PtSn4 (Ccce), (001) surface plane, 9.8 Å thick layer; GGA-PBE; surface energy 0.6 J/m²
Mo3WO12 (P1); mBJ; me* 1.05 m_0
CaB6 (calcium hexaboride) (Pm-3m), (110) surface plane, 8.8 Å thick layer; GGA-PBEsol (remark: doubtful: it includes the strain energy of another functional's geometry); surface energy 3.1 J/m²
In2GaPAs2 (Cm), (010) surface plane, 6.2 Å thick layer; WC; electron affinity (EA) 4.6 eV
ZnHf2N3I (P4/mmm); r²SCAN+SOC (remark: doubtful); mean density of states in a window of roughly ±0.4 eV centred on EF 0.185 states/eV per atom
TiN (titanium nitride) (I4/mmm), V_Ti^0 center, 32-atom supercell at +3% equibiaxial strain parallel to (001), Ti-rich growth conditions; r²SCAN (remark: doubtful: it includes the strain energy of another functional's geometry); energy of formation 3.6 eV
LaIrGe3 (I4mm); PBE+rVV10L; theoretical VBM–CBM gap 0.0 eV [measured: band gap 0 eV (a metal, no gap)]
antifluorite sodium oxide, (111) surface plane, 19.2 Å thick layer; LDA (remark: doubtful: it includes the strain energy of another functional's geometry); surface energy 0.5 J/m²